Task: estimate the LDA result for Tl2FBr in P4/mmm, no. 123.
Answer: harmonic mean of the directional hole effective masses 0.241 m0, modulus of rigidity (Hill average) 9.43 GPa, aggregate Young's modulus Y (VRH) 25.99 GPa, C11 49.32 GPa and C12 42.44 GPa

Q: What does LDA give for AlBNAs in P-6m2?
A: The harmonic mean of the directional hole effective masses is 0.147 m0.

Task: estimate the PBE result for Ni2Pt5CoFe2 in P4mm, no. 99 (+1% biaxial (100) strain at constant perpendicular cell length).
Answer: net magnetic moment μ 1.10 μB/atom

Q: What does PBE+D3(BJ) give for rock-salt zinc oxide in Fm-3m, no. 225 ((001) plane strained biaxially by -0.8%) (remark: doubtful)?
A: The harmonic mean of the directional hole effective masses is 0.757 m0.
When unstrained ZnO (P63mc) is measured, the hole mass is 0.59 m_e (overall value).

Q: What does RPBE give for Ga2Nb3 in P4/mbm, no. 127?
A: The electronic DOS in a window of about ±0.2 eV centered on the Fermi energy is 0.409 states/eV per atom.

Q: What does rev-vdW-DF2 give for 1T-molybdenum ditelluride (at 1 GPa)?
A: The computed energy band gap is 0.00 eV.
Experiment gives MoTe2 (P63/mmc) at ambient pressure a band gap of 1.0 eV (indirect, bulk).

Q: What does r2SCAN+D3(BJ) give for HgBr2 (mercuric bromide) in P42/nmc, no. 137 ((001) plane strained biaxially by -3%)?
A: The E(ε) − E(0) is 3.252 meV atom⁻¹ and the mean biaxial stress (tension positive) is -0.536 GPa.

Task: estimate the r2SCAN+rVV10 result for AlGaO3 in Cc, no. 9 (using the InAlO3 cell parameters).
Answer: computed direct band gap 2.711 eV
Experimentally, AlGaO3 (alloy, R-3c) has a band gap of 6.45 eV (film, XPS energy-loss onset).

Q: What does LDA give for Cu3BaO4 in Cmmm, no. 65 ((001) plane strained biaxially by +3%)?
A: The first-shell O bond distance (max.) is 1.992 angstrom and the strain perpendicular to the (001) plane is -3.513 %.

Q: What does r²SCAN give for ordered Sn0.5Ge0.5 in R-3m, no. 166?
A: The average volume per atom is 29.2 Å^3/atom.

Task: estimate the PBE+U result for InCr2Mn3O9 in P63cm.
Answer: formation energy per atom -2.05 eV per atom

Q: What does Tersoff (force field) give for 6H-silicon carbide (initialized in the P63mc phase)?
A: The average volume per atom is 9.8 Å^3/atom.
Measurements on SiC (P63mc) find a volume of 10.36 Å³/atom (6-layer polytype, diffraction).

Task: estimate the SevenNet-0 (machine-learned potential) result for antifluorite potassium selenide in Fm-3m, no. 225 ((001) plane strained biaxially by +3%).
Answer: average volume per atom 40.3 Å^3/atom
Measurements on unstrained K2Se (Fm-3m) find a volume of 37.69 Å³/atom (diffraction).

Task: estimate the HSE06 result for SnTi2PbO6 in P4/mmm, no. 123.
Answer: computed energy band gap 2.23 eV

Q: What does rSCAN give for CdS (cadmium sulfide) in P63/mmc, no. 194 (+3% biaxial (11-20) strain at constant perpendicular cell length)?
A: The computed energy band gap is 0.57 eV.
Experiment gives unstrained CdS (greenockite, P63mc) a band gap of 2.4 eV.

Task: estimate the LDA result for ScGe2SbTe5 in P3m1, no. 156 (+1.5% [11-20]/[0001] shear strain).
Answer: harmonic mean of the directional hole effective masses 0.109 m0

Q: What does r²SCAN give for Fe6Sr4SeO16 in Fmm2, no. 42?
A: The net magnetic moment μ is 0.00 μB/atom.

Q: What does PBE+U give for CoZn3Fe8O16 in P-4m2?
A: The formation energy per atom is -1.72 eV per atom.

Task: estimate the r²SCAN result for Al2PAs in Ima2 (remark: doubtful: it includes the strain energy of another functional's geometry).
Answer: formation energy per atom -0.68 eV per atom

Task: estimate the PBEsol result for ordered In0.5Ga0.5 in Pm-3m, no. 221.
Answer: D_calc 6.973 g/cc, average nearest-neighbor distance ⟨d_NN⟩ 3.056 angstrom, lattice parameter along the a axis 3.529 angstrom and shortest Ga–X distance (X any atom) 3.056 angstrom

Q: What does SevenNet-0 (machine-learned potential) give for Ag6BiSbSe6 in R3?
A: The average volume per atom is 26.0 Å^3/atom.

Q: What does PBE give for Sr2CP2Cl2 in C2/m (-2% biaxial strain in the (001) plane)?
A: The lattice parameter along the a axis is 8.584 angstrom, the b-axis lattice constant is 5.117 angstrom, the unit cell dimension c is 8.975 angstrom, the D_calc is 2.794 g/cc, the average nearest-neighbor distance ⟨d_NN⟩ is 2.391 angstrom and the minimum first-shell coordination distance d_min of P is 1.643 angstrom.

Task: estimate the MS2 result for 2H-gallium phosphide (+1% [11-20] uniaxial strain).
Answer: frequency of the lowest Γ-point optical mode (negative values denote imaginary frequencies) 75.99 cm⁻¹

Task: estimate the r²SCAN result for Mn3RhN in Pm-3m (at 3 GPa) (remark: without LO-TO splitting).
Answer: top zone-centre optical mode 598 cm⁻¹